Computed values

Q: What does HSE03 give for the (110) surface of rutile TiO2 (P42/mnm) (9.7 Å film)?
A: The calculated energy gap is 2.6 eV.
Experiment gives bulk TiO2 (rutile, P42/mnm) a band gap of 3.0 eV.

Task: estimate the DFT-PBEsol result for MoWCSi (P31m).
Answer: calculated energy gap 0.0 eV

Task: estimate the PBEsol0 result for Zn2CdHgS4 (P-42m).
Answer: calculated energy gap 2.5 eV

Q: What does HSE03 give for the (11-20) facet of ordered Ga0.8Al0.2P (R3m) (3.9 Å film)?
A: The calculated energy gap is 2.4 eV.

Task: estimate the DFT-r2SCAN result for Sc3BSn (Pm-3m).
Answer: calculated energy gap 0.0 eV

Q: What does DFT-PBEsol give for MgZnO2 (P4/mmm)?
A: The calculated energy gap is 1.4 eV.
As measured, Mg0.5Zn0.5O (alloy) has a band gap of 4.5 eV (film).

Q: What does DFT-HSE06 give for In2AlAs3 (Imm2)?
A: The calculated energy gap is 1.2 eV.

Task: estimate the DFT-PBEsol result for Al5In2GaAs8 (I-4m2).
Answer: calculated energy gap 0.9 eV

Q: What does PBE0@PBE give for a sheet of orthorhombic GeS (Pnma) (3 layers)?
A: The calculated energy gap is 2.6 eV.
In the lab, GeS (Pnma) shows a band gap of 1.6 eV (nanostructure, 60 layers, absorption edge).

Q: What does DFT-PBE give for NaLi2CuTiSe4 (P-42m)?
A: The calculated energy gap is 1.6 eV.

Task: estimate the HSE06@PBE result for a freestanding sheet of PbC2O4 (P-1) (1 layer).
Answer: calculated energy gap 4.6 eV

Task: estimate the DFT (LDA) result for Rb3Bi (P63/mmc).
Answer: calculated energy gap 0.0 eV

Q: What does DFT-HSE06 give for a freestanding sheet of BiSbTe3 (R3m) (1 layer)?
A: The calculated energy gap is 1.2 eV.

Q: What does DFT-PBEsol give for MgIn2TiN4 (P-6m2)?
A: The calculated energy gap is 0.4 eV.

Task: estimate the PBE0@PBE result for As2Te3 (C2/m).
Answer: calculated energy gap 1.0 eV
Experimentally, it has a band gap of 1.0 eV (monoclinic, 0 K).

Task: estimate the PBE+D3 result for a freestanding sheet of AsSbSe2Te (R3m) (2 layers).
Answer: calculated energy gap 0.4 eV

Task: estimate the HSE06@PBE result for the (010) facet of ZrGeO4 (Cmmm) (16.9 Å film).
Answer: calculated energy gap 2.8 eV

Q: What does revPBE+D3(BJ) give for ordered Sn0.5Ge0.5O2 (Pmn21)?
A: The calculated energy gap is 1.1 eV.

Q: What does DFT-PBEsol give for the (010) facet of Na2CoGaO4 (C2/m) (4.4 Å film)?
A: The calculated energy gap is 0.0 eV.

Task: estimate the DFT-PBEsol result for the (111) facet of ceria (CeO2) (6.2 Å film).
Answer: calculated energy gap 1.9 eV
Experiment gives bulk CeO2 (fluorite, Fm-3m) a band gap of 3.2 eV (single crystal, UV-visible absorption).

Task: estimate the DFT-PBE result for PbSnSSe (R3m).
Answer: calculated energy gap 0.1 eV

Task: estimate the DFT-PBEsol result for the (100) facet of BaCoFeAs2 (I-4m2) (3.9 Å film) (remark: doubtful).
Answer: calculated energy gap 0.0 eV

Q: What does HSE06@PBE give for the (11-20) facet of Mg2AsI (R3m) (11.0 Å film)?
A: The calculated energy gap is 2.0 eV.

Q: What does DFT-PBE give for the (100) facet of Co2NiSi6 (I4/mmm) (5.6 Å film)?
A: The calculated energy gap is 0.0 eV.

Q: What does DFT-r2SCAN give for the (111) surface of NiAg3 (Pm-3m) (4.5 Å film)?
A: The calculated energy gap is 0.0 eV.

Task: estimate the LAK result for SrLiAl (P63/mmc).
Answer: calculated energy gap 0.0 eV

Task: estimate the PBE+D3(BJ) result for the (110) facet of zinc-blende GaAs (F-43m) (6.1 Å film).
Answer: calculated energy gap 0.3 eV
As measured, bulk GaAs (F-43m) has a band gap of 1.4 eV (300 K).

Q: What does HSE06@PBE give for MgHgZnTe3 (P3m1)?
A: The calculated energy gap is 1.2 eV.

Task: estimate the PBE0@PBE result for the (11-20) surface of CdHgS2 (R3m) (10.5 Å film).
Answer: calculated energy gap 2.4 eV

Q: What does DFT (LDA) give for a film with its surfaces parallel to the (010) planes of TiSi (about 8 Å thick, with Ta for the outermost Ti)?
A: The calculated energy gap is 0.0 eV.

Task: estimate the vdW-DF2 result for a freestanding sheet of W2MoS3Se3 (Cm) (1 layer).
Answer: calculated energy gap 1.7 eV

Task: estimate the DFT-PBEsol result for the (100) surface of TiNbSi4 (Pmma) (3.6 Å film).
Answer: calculated energy gap 0.0 eV